Calculated properties

compound	space group	experiment	functional	result
ThSrN<sub>2</sub>	R-3m, #166	-	r2SCANh	calculated minimum direct band gap 1.84 eV; density 7.92 g/cm3; E<sub>compound</sub> − E<sub>competing</sub> phases -182 meV atom⁻¹
ZnMg<sub>2</sub>S<sub>3</sub>	I-4m2, #119	-	HSE06	calculated minimum direct band gap 3.99 eV; density 2.67 g/cm3; E<sub>compound</sub> − E<sub>competing</sub> phases 23 meV atom⁻¹
Rb7NbBi2Sb2	P21	-	HSE06	calculated minimum direct band gap 1.37 eV
K<sub>4</sub>BC<sub>7</sub>SCl	P3m1, #156	-	HSE06	calculated minimum direct band gap 0.78 eV; density 1.79 g/cm3; E<sub>compound</sub> − E<sub>competing</sub> phases 55 meV atom⁻¹
BeB<sub>2</sub>CN<sub>4</sub>	Cm, #8	-	HSE06	calculated minimum direct band gap 4.80 eV
Li3(O2)F	R-3c	-	HSE06	calculated minimum direct band gap 5.83 eV
ordered Ga<sub>0.2</sub>Al<sub>0.8</sub>N	R3m, #160	-	HSE06	calculated minimum direct band gap 4.53 eV; calculated band gap with SOC 4.11 eV
Fe<sub>6</sub>As<sub>4</sub>O<sub>15</sub>	P-1, #2	-	HSE06	calculated minimum direct band gap 2.77 eV
PbSrS<sub>2</sub>	P4/mmm, #123	-	HSE06	calculated minimum direct band gap 1.34 eV
PbGeTe<sub>2</sub>	R3m, #160	-	HSE06	calculated minimum direct band gap 1.25 eV
zircon-type tantalum orthoborate	-	density = 7.86 g/cm³ (behierite)	HSE06	calculated minimum direct band gap 5.30 eV; calculated band gap with SOC 5.26 eV; density 8.04 g/cm3; E<sub>compound</sub> − E<sub>competing</sub> phases -56 meV atom⁻¹
beryllium silicon nitride	Pmc2<sub>1</sub>, #26	-	r2SCAN	calculated minimum direct band gap 6.20 eV
zirconium(II) bromide	P6<sub>3</sub>/mmc, #194	-	HSE06	calculated minimum direct band gap 1.85 eV
cadmium(II) selenide	P4<sub>2</sub>/mnm, #136	CdSe (cadmoselite, wurtzite type, P63mc): density = 5.66 g/cm³ (X-ray density); CdSe (hexagonal, P63mc): band gap = 1.74 eV	HSE06	calculated minimum direct band gap 1.65 eV; density 5.22 g/cm3; E<sub>compound</sub> − E<sub>competing</sub> phases 33 meV atom⁻¹
K<sub>6</sub>O<sub>2</sub>Se	P-31m, #162	-	HSE06	calculated minimum direct band gap 1.96 eV
ordered CdSe<sub>0.25</sub>S<sub>0.75</sub>	I-42m, #121	-	HSE06	calculated minimum direct band gap 1.91 eV; calculated band gap with SOC 1.86 eV; density 4.93 g/cm3; E<sub>compound</sub> − E<sub>competing</sub> phases 6 meV atom⁻¹
GeS	P63mc	GeS (Pnma): smallest direct gap = 1.59 eV (single crystal, 295 K, photoreflectance); GeS (amorphous): density = 3.31 g/cm³ (freshly precipitated powder); GeS (orthorhombic layered, Pnma): band gap = 1.69 eV (80 K, optical absorption)	HSEsol	calculated minimum direct band gap 2.95 eV; calculated band gap with SOC 2.53 eV; density 3.06 g/cm3; E<sub>compound</sub> − E<sub>competing</sub> phases 122 meV atom⁻¹
Ga2SnTe4	I422	-	HSE06	calculated minimum direct band gap 1.36 eV
In<sub>4</sub>Te<sub>2</sub>S	P2<sub>1</sub>2<sub>1</sub>2, #18	-	HSE06	calculated minimum direct band gap 0.77 eV
GeSbTe	Pnna, #52	-	HSE06+D3	calculated minimum direct band gap 0.79 eV; density 5.95 g/cm3; E<sub>compound</sub> − E<sub>competing</sub> phases 90 meV atom⁻¹
Mo<sub>3</sub>Sb<sub>5</sub>Te<sub>2</sub>	I4/mmm, #139	-	HSE06	calculated minimum direct band gap 1.35 eV
RuOsIr4Zn2Ga4Ge4	Pnn2	-	HSE06	calculated minimum direct band gap 0.37 eV
HfZnCu<sub>2</sub>Te<sub>4</sub>	P-42m, #111	-	HSE06	calculated minimum direct band gap 2.39 eV; calculated band gap with SOC 2.19 eV; density 6.30 g/cm3; E<sub>compound</sub> − E<sub>competing</sub> phases 33 meV atom⁻¹
V<sub>2</sub>SiSe<sub>4</sub>	Pnma, #62	-	HSE06	calculated minimum direct band gap 2.66 eV